First-principles data

Within DFT-r2SCAN, CdHg2ZnS4 (P3m1) is found to have a volume of 24.3 Å^3/atom.
Within PET-OMAD-S (machine-learned potential), Ga5Al2As3Sb4 (R3m) is found to have a volume of 26.2 Å^3/atom.
ordered Cs0.5K1.5S (Ibam) was studied in DFT-HSE06, where its volume equals 37.0 Å^3/atom.
Within DFT-PBEsol, In4AlP4Sb (Imm2) (+1.5% biaxial strain in the (001) plane) is found to have a volume of 26.2 Å^3/atom.
CdSe (P6_3/mmc) was studied in OFR2, where its volume equals 22.8 Å^3/atom. When CdSe (P63mc) is measured, the volume is 28.05 Å³/atom (diffraction).
Within SevenNet-l3i5 (machine-learned potential), Fe4CoMn4 (I4/mmm) is found to have a volume of 10.9 Å^3/atom.
Cu2HgTiS4 (I-42m) (+0.75% uniaxial strain along [100]) was studied in DFT-r2SCAN, where its volume equals 20.2 Å^3/atom.
Within PET-OMat-S (machine-learned potential), LaRu2FeO6 (R3) is found to have a volume of 11.9 Å^3/atom.
Mg2HgZnS4 (R3m) (R3m order with 20% unlike pairs) was studied in DFT-HSE06, where its volume equals 22.8 Å^3/atom.
SnSiGe2 (Pmc21) was studied in MACE-MPA-0 (machine-learned potential), where its volume equals 25.1 Å^3/atom.
Ba2InSnAs (P2_1/m) was studied in DFT-PBEsol, where its volume equals 33.8 Å^3/atom.
Within DFT-PBEsol, ZnScBi (P4/nmm) is found to have a volume of 22.7 Å^3/atom.
ordered Ga0.5Al0.5N (Cm) (-0.8% biaxial strain in the (001) plane) was studied in PET-MAD-S 1.6 (machine-learned potential), where its volume equals 10.8 Å^3/atom.
C6H12Cl2HgN4Te3 (P-1) was studied in r²SCAN+rVV10, where its volume equals 13.8 Å^3/atom.
Within WC, tetra-auricupride (AuCu) is found to have a volume of 14.5 Å^3/atom. In the lab, AuCu (P4/mmm) shows a volume of 14.39 Å³/atom (diffraction).
Within DFT-r2SCAN, epsilon-Ni3N (-2% uniaxial strain along [11-20]) is found to have a volume of 9.6 Å^3/atom.
Within rVV10, C2N2Se4 (P21/c) is found to have a volume of 23.9 Å^3/atom.
Au2Mn (I4/mmm) was studied in DFT-PBEsol, where its volume equals 16.0 Å^3/atom.
Within DFT-r2SCAN, Nb3Ru4Sn (R-3m) is found to have a volume of 15.9 Å^3/atom.
Within rVV10, Al3SbAs2 (P-3m1) is found to have a volume of 21.1 Å^3/atom.
NaSn2Te3 (Immm) was studied in DFT-PBEsol, where its volume equals 29.9 Å^3/atom.
Be3CdHg3S7 (R3m) (-0.5% uniaxial strain along [0001]) was studied in SevenNet-0 (machine-learned potential), where its volume equals 21.2 Å^3/atom.
Within PET-OMat-S (machine-learned potential), Te2SeSO8 (Cm) (+1% uniaxial strain along [010]) is found to have a volume of 16.4 Å^3/atom.
Within DFT-PBEsol, Ga2SiO5 (Pnma) (at 6 GPa) is found to have a volume of 10.9 Å^3/atom.